[r²SCAN] Na3AlH6 (space group Fm-3m): formation enthalpy = -0.23 eV/atom; vs measured: Na3AlH6 (P21/c): formation enthalpy = -238 kJ/mol
[r²SCAN] La2Fe2Ge2N (space group C2/m): formation enthalpy = -0.78 eV/atom
[r²SCAN+rVV10] Ag2AuSnSe4 (space group I-42m, no. 121): formation enthalpy = -0.14 eV/atom
[r²SCAN] V2ZnN (space group P63/mmc): formation enthalpy = -0.76 eV/atom
[r²SCAN] YPdScSe3 (space group Cmcm): formation enthalpy = -1.63 eV/atom
[r²SCAN] BaPt2As2 (space group I4/mmm, no. 139): formation enthalpy = -0.84 eV/atom
[r²SCAN] Zr5TiZn3 (space group P63/mcm): formation enthalpy = -0.17 eV/atom
[r²SCAN] PtAs (space group P-3m1, no. 164): formation enthalpy = -0.40 eV/atom
[r²SCAN+rVV10] (NH4)2PO3F·H2O (space group P21/c, no. 14): formation enthalpy = -1.17 eV/atom
[r²SCAN] AuZn2 (space group Pnma, no. 62): formation enthalpy = -0.20 eV/atom
[r²SCAN] Ba3Pd3Zn (space group Cmcm, no. 63): formation enthalpy = -0.54 eV/atom
[r²SCAN] Ta2Ru5Si (space group Pbam): formation enthalpy = -0.51 eV/atom
[r²SCAN] Ni2Ru2Ir5 (space group P-1): formation enthalpy = 0.02 eV/atom
[r²SCAN+rVV10] Rb3Sc2NpS6 (space group C2/m): formation enthalpy = -1.98 eV/atom
[r²SCAN] WFe2Ni (space group I-4m2, no. 119): formation enthalpy = 0.14 eV/atom
[r²SCAN+U] Cr2PaNpO8 (space group C2): formation enthalpy = -3.08 eV/atom
[r²SCAN] BaLaPt2As2 (space group P-3m1, no. 164): formation enthalpy = -1.32 eV/atom
[r²SCAN+U] Ca2FeIrO6 double perovskite: formation enthalpy = -2.16 eV/atom
[r²SCAN] LaP5O14 (space group P1): formation enthalpy = -2.54 eV/atom
[r²SCAN+rVV10] CsKSiTe2Se (space group C2/m, no. 12): formation enthalpy = -0.91 eV/atom
[r²SCAN+rVV10] CH8N3O4PS (space group C2/c, no. 15): formation enthalpy = -0.83 eV/atom
[r²SCAN+rVV10] CsYInTe3 (space group P21/m): formation enthalpy = -1.20 eV/atom
[r²SCAN] Y3IrAgAuIn3 (space group P-6): formation enthalpy = -0.77 eV/atom
[r²SCAN+U+rVV10] Rb3CaMn2Cl9 (space group P-3m1, no. 164): formation enthalpy = -2.14 eV/atom